DFT results

Task: estimate the DFT-HSE06 result for As₂Cs₂F₁₀O (P2₁/m).
Answer: enthalpy of formation -2.47 eV atom⁻¹

Task: estimate the optB86b-vdW result for CdH₂IN (Pmma).
Answer: theoretical isolated monolayer bandgap 2.52 eV

Q: What does DFT-HSE06 give for TlCuHfSe3 (Cmcm)?
A: The theoretical VBM–CBM gap is 1.25 eV.

Task: estimate the DFT-r2SCAN result for γ-caesium lead iodide (Pnma).
Answer: theoretical VBM–CBM gap 2.10 eV

Task: estimate the r2SCAN+rVV10 result for Br₂Cl₂CuRb₂ (Cmce).
Answer: atomic volume 29.4 Å³/atom
Measurements on Br2Cl2CuRb2 (Cmce) find a volume of 30.52 Å³/atom (diffraction).

Q: What does r2SCAN+rVV10 give for AlSBr (P3m1)?
A: The atomic volume is 24.7 Å³/atom.

Q: What does r2SCAN+rVV10 give for Fe₂P₂Sr (I4/mmm)?
A: The atomic volume is 17.4 Å³/atom.

Q: What does DFT-HSE06 give for manganese trifluoride (C2/m)?
A: The enthalpy of formation is -2.66 eV atom⁻¹.
As measured, MnF3 (C2/c) has a formation enthalpy of -256 kcal/mol (298 K, mass spectrometry and calorimetry).

Q: What does r2SCAN+rVV10 give for BeMnZr (Imma)?
A: The site magnetic moment (max.) is 3.31 μB, the net magnetization is 0.00 T, the abs((N_↑ − N_↓)/(N_↑ + N_↓)) at E_F is 0.0 % and the min(E_non-FM) − E_FM is -51 meV per magnetic atom.

Task: estimate the DFT-HSE06 result for barium fluorotitanate (P4₂/mcm).
Answer: theoretical minimum direct band gap 7.00 eV

Q: What does r2SCAN+U give for Co₂F₇K (I4/mmm)?
A: The theoretical density is 3.98 g/cm3 and the E_compound − E_competing phases is 60 meV atom⁻¹.

Q: What does DFT-HSE06 give for Zr2N2Se (P-3m1)?
A: The theoretical minimum direct band gap is 2.48 eV.